{"compound": "Lu2CaS4", "space_group": "No. 62", "system": "start: r²SCAN", "method": "G₀W₀@r2SCAN", "least direct gap by G0W0 from r2SCAN [eV]": 3.09, "excess of the least direct gap over the band gap by G0W0 from r2SCAN [eV]": 0.00}
{"compound": "Ti4Bi2O11", "space_group": "No. 12", "system": "start: r²SCAN", "method": "G₀W₀@r2SCAN", "least direct gap by G0W0 from r2SCAN [eV]": 4.27, "excess of the least direct gap over the band gap by G0W0 from r2SCAN [eV]": 0.43}
{"compound": "CaGeSe2", "space_group": "No. 6", "system": "start: r²SCAN", "method": "G₀W₀@r2SCAN", "least direct gap by G0W0 from r2SCAN [eV]": 1.25, "excess of the least direct gap over the band gap by G0W0 from r2SCAN [eV]": 0.00}
{"compound": "Ca3TeO6", "space_group": "No. 14", "system": "start: r²SCAN", "method": "G₀W₀@r2SCAN", "least direct gap by G0W0 from r2SCAN [eV]": 6.64, "excess of the least direct gap over the band gap by G0W0 from r2SCAN [eV]": 0.30}
{"compound": "GaTlTe2", "space_group": "No. 140", "system": "start: r²SCAN", "method": "G₀W₀@r2SCAN", "least direct gap by G0W0 from r2SCAN [eV]": 1.27, "excess of the least direct gap over the band gap by G0W0 from r2SCAN [eV]": 0.03}
{"compound": "Gd2S3-type Y2O3", "system": "start: r²SCAN", "method": "G₀W₀@r2SCAN", "least direct gap by G0W0 from r2SCAN [eV]": 4.82, "excess of the least direct gap over the band gap by G0W0 from r2SCAN [eV]": 0.00, "measured": "Y2O3 (Ia-3): band gap 5.6 eV (approximate value)"}
{"compound": "W2HfO8", "space_group": "No. 15", "system": "start: r²SCAN", "method": "G₀W₀@r2SCAN", "least direct gap by G0W0 from r2SCAN [eV]": 5.71, "excess of the least direct gap over the band gap by G0W0 from r2SCAN [eV]": 0.02}
{"compound": "Al6Sr2O11", "space_group": "No. 58", "system": "start: r²SCAN", "method": "G₀W₀@r2SCAN", "least direct gap by G0W0 from r2SCAN [eV]": 7.33, "excess of the least direct gap over the band gap by G0W0 from r2SCAN [eV]": 0.00}
{"compound": "PdPrKO3", "space_group": "No. 12", "method": "G₀W₀@r2SCAN", "remark": "4f levels left out", "least direct gap by G0W0 from r2SCAN [eV]": 2.73, "excess of the least direct gap over the band gap by G0W0 from r2SCAN [eV]": 0.36}
{"compound": "SiO2", "space_group": "No. 72", "system": "start: r²SCAN", "method": "G₀W₀@r2SCAN", "least direct gap by G0W0 from r2SCAN [eV]": 9.80, "excess of the least direct gap over the band gap by G0W0 from r2SCAN [eV]": 0.20, "measured": "SiO2 (P42/mnm): optical gap 8.75 eV (single crystal, 290 K, optical absorption threshold)"}
{"compound": "ilmenite-type TiZnO3", "space_group": "No. 148", "system": "start: r²SCAN", "method": "G₀W₀@r2SCAN", "least direct gap by G0W0 from r2SCAN [eV]": 5.08, "excess of the least direct gap over the band gap by G0W0 from r2SCAN [eV]": 0.02, "measured": "band gap 3.06 eV"}
{"compound": "Y2TeSe2", "space_group": "Immm", "system": "start: r²SCAN", "method": "G₀W₀@r2SCAN", "least direct gap by G0W0 from r2SCAN [eV]": 3.02, "excess of the least direct gap over the band gap by G0W0 from r2SCAN [eV]": 0.41}
{"compound": "wurtzite CdTe", "space_group": "P63mc", "system": "start: r²SCAN", "method": "G₀W₀@r2SCAN", "least direct gap by G0W0 from r2SCAN [eV]": 1.85, "excess of the least direct gap over the band gap by G0W0 from r2SCAN [eV]": 0.00, "measured": "CdTe (wurtzite, P63mc): band gap 1.53 eV (nanostructure, micro-photoluminescence)"}
{"compound": "MgRb2I4", "space_group": "No. 139", "system": "start: r²SCAN", "method": "G₀W₀@r2SCAN", "least direct gap by G0W0 from r2SCAN [eV]": 5.36, "excess of the least direct gap over the band gap by G0W0 from r2SCAN [eV]": 0.27}
{"compound": "rutile SnO2", "system": "start: r²SCAN", "method": "G₀W₀@r2SCAN", "least direct gap by G0W0 from r2SCAN [eV]": 3.48, "excess of the least direct gap over the band gap by G0W0 from r2SCAN [eV]": 0.00, "measured": "band gap 3.6 eV (tetragonal)"}
{"compound": "PbBe2GeP4", "space_group": "No. 82", "system": "start: r²SCAN", "method": "G₀W₀@r2SCAN", "least direct gap by G0W0 from r2SCAN [eV]": 1.39, "excess of the least direct gap over the band gap by G0W0 from r2SCAN [eV]": 0.50}
{"compound": "Ta4Ti3Sr2O18", "space_group": "No. 14", "system": "start: r²SCAN", "method": "G₀W₀@r2SCAN", "least direct gap by G0W0 from r2SCAN [eV]": 5.10, "excess of the least direct gap over the band gap by G0W0 from r2SCAN [eV]": 0.10}
{"compound": "HgBeGe2As4", "space_group": "No. 82", "system": "start: r²SCAN", "method": "G₀W₀@r2SCAN", "least direct gap by G0W0 from r2SCAN [eV]": 0.82, "excess of the least direct gap over the band gap by G0W0 from r2SCAN [eV]": 0.00}
{"compound": "Sn2Be2As3P", "space_group": "No. 5", "system": "start: r²SCAN", "method": "G₀W₀@r2SCAN", "least direct gap by G0W0 from r2SCAN [eV]": 1.74, "excess of the least direct gap over the band gap by G0W0 from r2SCAN [eV]": 0.20}